DFT results

Crystal	Symmetry	System	Method	Remark	Result	experiment
monoclinic GeSi3	#8	-3% biaxial strain in the (001) plane	GFN1-xTB (tight binding)	-	energy difference ΔE with respect to the unstrained lattice 23.11 meV per atom; mean in-plane normal stress in the tension-positive convention -5.674 GPa	-
hexagonal iron ditelluride (FeTe2)	#194	-	SCAN	doubtful: it includes the strain energy of another functional's geometry	ΔE relative to Pnnm 150.6 meV per atom	-
orthorhombic magnesium zinc oxide (Mg2Zn3O5)	#44	+2% uniaxial strain along [100]	MACE-MPA-0 (machine-learned potential)	-	energy difference ΔE with respect to the unstrained lattice 1.796 meV per atom; σ (uniaxial, tension positive) 2.280 GPa	-
hexagonal intermetallic EuAgBi	#194	-	PBEsol	doubtful	mean density of states in a window of roughly ±0.2 eV centred on E_F 0.741 states/eV per atom; degree of spin polarisation around E_F 87.28 %	-
rhombohedral Al2CS	#160	-	PET-MAD-S 1.6 (machine-learned potential)	-	C44 50.68 GPa	-
rhombohedral ScLuYLaO6	#146	-	r2SCAN	-	unit cell dimension a 5.679 angstrom; lattice constant c 17.07 angstrom; ρ_calc 5.681 g/cm^3; mean nearest-neighbour distance 2.176 angstrom	-
TaSiGe2	P3m1	-	PBE	-	V/N 23.3 Å^3/atom	-
Sr3Co2O5Cl2	I4/mmm	-	rev-vdW-DF2	-	mean density of states in a window of roughly ±0.4 eV centred on E_F 0.579 states/eV per atom; degree of spin polarisation around E_F -67.66 %; maximum site-projected spin moment 1.203 μB	-
monoclinic Mn2VSi2P10	#15	-	PBE	-	unit cell dimension a 15.97 angstrom; cell parameter along the b axis 5.808 angstrom; lattice constant c 10.51 angstrom; interaxial angle β in the conventional cell 114.8 °	-
monoclinic AlGaAsSb	#6	-	SevenNet-0 (machine-learned potential)	-	ΔE_f -0.28 eV per atom	-
tetragonal mercury indium selenide (HgIn2Se4)	#82	-	PET-OMAD-S (machine-learned potential)	-	V/N 28.2 Å^3/atom	volume 28.00 Å³/atom (diffraction)
half-Heusler CoZrSb	#216	on the lattice of ZrCoBi	HSE06	-	calculated bandgap 1.49 eV	-
GaCl2	Pnna	+3% biaxial strain in the (001) plane, other dimensions held	HSE06@PBE	-	calculated minimum direct energy gap 4.844 eV	-
monoclinic lead tin iodide (PbSnI4)	#12	-	rev-vdW-DF2	-	ΔE_f -0.87 eV per atom	-
Sc3LaO6	R3	-	PBE	doubtful	effective mass of electrons 4.81 mₑ	-
trigonal copper cadmium zinc oxide (CuCd2ZnO4)	#156	-	r2SCAN	-	total magnetic moment per atom 0.12 μB/atom	-
GaAlAs2	P3m1	+2.4% biaxial strain in the (0001) plane	revPBE+SOC	-	direction-averaged hole mass m_h (harmonic mean) 0.132 mₑ	-
zinc-blende InP	F-43m	-0.5% biaxial strain in the (001) plane	HSE06@PBE	-	calculated minimum direct energy gap 1.117 eV	unstrained InP (sphalerite, F-43m): band gap 1.35 eV (at Γ)
rhombohedral Na5Cl4Br	#166	-	PET-OMat-S (machine-learned potential)	-	ΔE_f -1.90 eV per atom	-
fcc cobalt	-	-	revPBE	-	total magnetic moment per atom 1.69 μB/atom	saturation moment per atom 1.7 μB (fcc, bulk phase value)
tetragonal hafnium tin sulfide (Hf3SnS8)	#115	-	PBE	-	ΔE_f -1.01 eV per atom	-
α-GaPO4	P3121	-2% biaxial strain in the (0001) plane	PBE	-	lattice strain perpendicular to the (0001) planes 0.998 %	-
zinc-blende boron phosphide	-	-	r2SCAN	-	V/N 11.7 Å^3/atom	volume 11.68 Å³/atom (diffraction)
ZrOS	F-43m	-	r2SCAN	-	V/N 15.9 Å^3/atom	ZrOS (P213): volume 15.40 Å³/atom (diffraction)